Simulation summary

Compound, Symmetry, System, Method, Remark, Result, experimental value
Mg3AuAg2, -, "slab cut parallel to the (101) plane, ~9 Å thick ({310} of the parent cubic lattice), outermost Ag replaced by Li", HSE06 hybrid DFT, -, WF 3.04 eV, -
Sr3AuIn3Ge2, "P-62m, No. 189", -, BLYP, -, density of states within about 0.2 eV of the Fermi energy 0.239 states/eV per atom, -
Zn3STe2, "Imm2, No. 44", "(100) face, slab thickness = 12.4 Å", r²SCAN+SOC, doubtful: it includes the strain energy of another functional's geometry, surface energy σ 0.31 J/m^2, -
MoTe2, "P-6m2, No. 187", -, HISS+SOC, -, calculated minimum vertical band gap 1.123 eV; hole effective mass (harmonic mean over directions) 0.618 mₑ, "MoTe2 (P63/mmc): smallest direct gap 1.06 eV (roughly, as the A exciton's energy, at an unstated temperature, by spectroscopic ellipsometry, on exfoliated multilayer flakes)"
MgCu2O3, "Pmmn, No. 59", -, LDA+U, -, density of states within about 0.4 eV of the Fermi energy 0.327 states/eV per atom, -
NbRu2Cu, "P4/mmm, No. 123", "Fe-for-Ru substitution (Fe_Ru), substitution level 1/16", r2SCAN meta-GGA, "doubtful: the cells may be in different spin or electronic states, so their differences needn't come from the stated change", ΔE_sub -0.06 eV, -
La2Pd3CuAl4, P-4m2, "neutral Cu-on-Pd antisite (5-fold site), 30-atom cell", rev-vdW-DF2, -, density of states within about 0.4 eV of the Fermi energy 0.722 states/eV per atom, -
ordered Ga0.75Al0.25P0.5As0.5, "Fmm2, No. 42", -, GFN1-xTB (tight binding), -, B0 60 GPa, -
Sc6ZnSe5, "C2/m, No. 12", "(010) face, slab thickness = 17.2 Å", HISS, doubtful: it includes the strain energy of another functional's geometry, surface energy σ 0.88 J/m^2, -
CsGdTe4, "P4/nbm, No. 125", "(100) face, slab thickness = 6.8 Å", DFT (PBEsol), -, ionization potential (IP) 4.70 eV, -
Ti5FeN6, C2/m, "(010) surface, 13.4 Å film", HSE06 hybrid DFT, not the ground state; doubtful: it includes the strain energy of another functional's geometry, surface energy σ 2.94 J/m^2, -
HfTaV2S8, "P2/m, No. 10", -, DFT-LDA, -, density of states within about 0.4 eV of the Fermi energy 0.597 states/eV per atom; spin polarisation near the Fermi level 44.81 %; highest spin moment of any atom 1.015 μ_B, -
ordered Cd0.2Zn0.8S0.4Te0.6, "Cm, No. 8", -, revPBE0, -, calculated maximum bandgap in the neighbourhood of the Fermi energy 2.158 eV; calculated HOMO-LUMO energy gap ΔEHL 2.158 eV, -
Ag4CuZn5, "P4/mmm, No. 123", "(110) face, slab thickness = 8.3 Å", PET-MAD-S 1.6 (machine-learned potential), -, surface energy σ 1.04 J/m^2, -
In5GaTeSe5, "P3m1, No. 156", "neutral In-site vacancy (V_In) (site 1 of 5), supercell of 36 atoms", r²SCAN+D3(BJ), "doubtful: the moment doesn't fit the electron count, so bands are partly filled on this k-mesh", M_tot per cell 0.750 μ_B; highest spin moment of any atom 0.104 μ_B, -
ordered Y3In0.75Al0.25, "P4/mmm, No. 123", "Sn-for-In substitution (Sn_In) (site 2 of 2), substitution level 1/6", r2SCAN meta-GGA, -, a 4.837 angstrom; c lattice constant 19.37 angstrom; mean dopant-site bond length (CN = 12) 3.425 angstrom; relative variation of the volume per atom -0.273 %, -
BaCuSeF, P4/nmm, "(100) surface, 8.3 Å film", r2SCAN meta-GGA, -, ionization potential (IP) 3.44 eV, "BaCuSeF (P4/nmm): ionisation energy 5.17 eV (film, XPS/UPS)"
TlIn4I5, "Immm, No. 71", "(100) face, slab thickness = 9.6 Å", HSE06 hybrid DFT, -, average nearest-neighbor distance 3.295 angstrom; film thickness t from the outermost nuclear positions 7.470 angstrom; shortest nearest-neighbor distance 3.272 angstrom, -
SrNiSi3, "I4mm, No. 107", "(100) face, slab thickness = 6.2 Å", DFT (PBEsol), -, surface energy σ 1.14 J/m^2, -
ZrSnO4, "Pmma, No. 51", -, HSE06 hybrid DFT, -, crystallographic density Dx 6.113 g cm⁻³; average nearest-neighbor distance 2.073 angstrom; a 6.800 angstrom; unit-cell edge length b 3.218 angstrom; c lattice constant 13.60 angstrom; average distance from Sn to its 6 nearest neighbors 2.073 angstrom, -
InAl5P6, "C222, No. 21", "neutral Al-site vacancy (V_Al) (site 3 of 3), supercell of 24 atoms", DFT-LDA, "doubtful: the moment doesn't fit the electron count, so bands are partly filled on this k-mesh", M_tot per cell 0.785 μ_B; highest spin moment of any atom 0.225 μ_B, -
NaAg2Bi3ZrS8, C2/m, -, r²SCAN+rVV10, doubtful, conduction-band effective mass 0.25 mₑ, -
LaRhGe, "P63/mmc, No. 194", -, HSE06 hybrid DFT, -, density of states within about 0.2 eV of the Fermi energy 0.755 states/eV per atom, -
Ba2LaRuO6, "P-1, No. 2", "Ge-for-O substitution (Ge_O) (site 2 of 3), substitution level 1/18", r²SCAN+D3(BJ), not the ground state, calculated maximum bandgap in the neighbourhood of the Fermi energy 0.348 eV; calculated HOMO-LUMO energy gap ΔEHL 0.000 eV, -
WPt5, "R32, No. 155", "(10-10) face, slab thickness = 8.3 Å", DFT (PBEsol), -, density of states within about 0.2 eV of the Fermi energy 0.856 states/eV per atom, -
Sn4GeC3, "Cm, No. 8", -, DFT-LDA, -, density of states within about 0.4 eV of the Fermi energy 0.189 states/eV per atom, -
YNiGeSi, "Cmcm, No. 63", "(001) face, slab thickness = 8.0 Å", rMS-RPBEl, -, density of states within about 0.2 eV of the Fermi energy 0.486 states/eV per atom, -
Y2PTe, "P63/mmc, No. 194", "(11-20) face, slab thickness = 4.1 Å", DFT-LDA, -, WF 3.89 eV, -
Pt4Co, "I4/m, No. 87", -, PBEsol+DMFT, -, calculated bandgap 0.00 eV, -
hexagonal Ga2S3, P61, "Se substituting for Ga (site 1 of 2), 1 in 12", r²SCAN+rVV10, -, ΔE_sub 3.67 eV, -
ordered In0.25Ga0.25Al0.5P, "I-42m, No. 121", "(100) face, slab thickness = 13.9 Å", HSE06 hybrid DFT, -, surface energy σ 1.17 J/m^2, -
Ta3Mo, -, "slab cut parallel to the (001) plane, ~11 Å thick ({332} of the parent cubic lattice), outermost Ta replaced by Hf", HSE06 hybrid DFT, -, density of states within about 0.2 eV of the Fermi energy 0.683 states/eV per atom, -